Simulation summary

| formula | space group | experiment | theory | result |
|---|---|---|---|---|
| antifluorite Mg2Ge | Fm-3m | shear modulus 46.9 GPa (single crystal, isotropic average of measured single-crystal elastic constants), C11 117.9 GPa (sound velocities), C12 23 GPa (sound velocities), C44 46.5 GPa | r2SCAN meta-GGA | shear modulus (Hill average) 50.14 GPa; Young's modulus (Hill average) 116.1 GPa; elastic constant C11 125.2 GPa; elastic constant C12 22.27 GPa; elastic constant C44 49.26 GPa |
| Zn2Hg2SSe2Te | Amm2, No. 38 | - | Stillinger-Weber (force field) | shear modulus (Hill average) 25.08 GPa; Young's modulus (Hill average) 66.63 GPa; Poisson's ratio (Hill average) 0.328; longitudinal speed of sound in a polycrystal 3.799 km/s; transverse speed of sound in a polycrystal 1.921 km/s; elastic Debye temperature 216.6 K |
| PtZn2Ge | P63/mmc, No. 194 | - | MACE-MPA-0 (machine-learned potential) | shear modulus (Hill average) 23.56 GPa; Young's modulus (Hill average) 66.22 GPa; elastic constant C11 149.4 GPa; elastic constant C12 127.7 GPa; elastic constant C13 71.35 GPa; elastic constant C33 211.5 GPa |
| InGa5P2Bi4 | P3m1, No. 156 | - | MACE-MPA-0 (machine-learned potential) | shear modulus (Hill average) 13.08 GPa; Young's modulus (Hill average) 35.76 GPa; elastic constant C11 57.75 GPa; elastic constant C12 35.31 GPa; elastic constant C13 34.92 GPa; elastic constant C33 84.68 GPa |
| PdNiSn4 | P4/mmm, No. 123 | - | SevenNet-l3i5 (machine-learned potential) | shear modulus (Hill average) 14.29 GPa; Young's modulus (Hill average) 40.28 GPa; elastic constant C11 94.70 GPa; elastic constant C12 72.52 GPa; elastic constant C13 57.85 GPa; elastic constant C33 103.4 GPa |
| Cs2TlBiCl6 | Fm-3m, No. 225 | - | PET-OMAD-S+D3(BJ) (machine-learned potential) | shear modulus (Hill average) 5.22 GPa; Young's modulus (Hill average) 14.47 GPa; elastic constant C11 53.25 GPa; elastic constant C12 5.31 GPa; elastic constant C44 0.38 GPa; Poisson's ratio (Hill average) 0.387 |
| CsNa2PO4 | I-42m | - | DFT (PBEsol) | shear modulus (Hill average) 22.72 GPa; Young's modulus (Hill average) 58.98 GPa; elastic constant C11 92.47 GPa; elastic constant C12 36.63 GPa; elastic constant C13 30.74 GPa |
| RaSnH6 | R-3, No. 148 | - | PET-MAD-S 1.6+D3(BJ) (machine-learned potential) | shear modulus (Hill average) 15.41 GPa; Young's modulus (Hill average) 38.99 GPa; elastic constant C11 55.70 GPa; elastic constant C12 6.88 GPa; elastic constant C13 7.40 GPa; elastic constant C33 103.7 GPa |
| Ni2CrAl3O8 | R-3m, No. 166 | - | rigid-ion Morse (force field) | shear modulus (Hill average) 81.75 GPa; Young's modulus (Hill average) 217.6 GPa; elastic constant C11 340.1 GPa; elastic constant C12 157.7 GPa; elastic constant C13 136.9 GPa; elastic constant C33 387.9 GPa |
| Ag7In | Fm-3m, No. 225 | - | SevenNet-0 (machine-learned potential) | shear modulus (Hill average) 14.53 GPa; Young's modulus (Hill average) 41.28 GPa; elastic constant C11 100.0 GPa; elastic constant C12 79.34 GPa; elastic constant C44 18.26 GPa; Poisson's ratio (Hill average) 0.420 |
| CsAsCl6 | F-43m, No. 216 | - | PET-OMat-S (machine-learned potential) | shear modulus (Hill average) 1.39 GPa; Young's modulus (Hill average) 3.79 GPa; elastic constant C11 5.47 GPa; elastic constant C12 4.07 GPa; elastic constant C44 2.21 GPa; Poisson's ratio (Hill average) 0.361 |
| Y3NbO7 | Pnma, No. 62 | Y3NbO7 (Fm-3m): Young's modulus 236 GPa | MACE-MPA-0+D3(BJ) (machine-learned potential) | shear modulus (Hill average) 69.59 GPa; Young's modulus (Hill average) 177.8 GPa; Poisson's ratio (Hill average) 0.277; longitudinal speed of sound in a polycrystal 6.526 km/s; transverse speed of sound in a polycrystal 3.622 km/s; elastic Debye temperature 505.4 K |
| CaSF | C2/m, No. 12 | - | SevenNet-0 (machine-learned potential) | shear modulus (Hill average) 13.84 GPa; Young's modulus (Hill average) 37.60 GPa; Poisson's ratio (Hill average) 0.358; longitudinal speed of sound in a polycrystal 4.919 km/s; transverse speed of sound in a polycrystal 2.312 km/s; elastic Debye temperature 288.0 K |
| CdHg2Zn2Te5 | R3m | - | Stillinger-Weber (force field) | shear modulus (Hill average) 18.01 GPa; Young's modulus (Hill average) 47.95 GPa; elastic constant C11 77.23 GPa; elastic constant C12 37.18 GPa; elastic constant C13 31.82 GPa; elastic constant C33 71.02 GPa |
| Bi2CF2 | P-3m1, No. 164 | - | r2SCAN+rVV10 | shear modulus (Hill average) 33.25 GPa; Young's modulus (Hill average) 88.62 GPa; elastic constant C11 143.9 GPa; elastic constant C12 93.12 GPa; elastic constant C13 61.85 GPa; elastic constant C33 100.9 GPa |
| B3AlP3As | Pmm2, No. 25 | - | r2SCAN meta-GGA | shear modulus (Hill average) 108.2 GPa; Young's modulus (Hill average) 256.4 GPa; Poisson's ratio (Hill average) 0.184; Vickers hardness (empirical estimate) 16.35 GPa; longitudinal speed of sound in a polycrystal 9.143 km/s |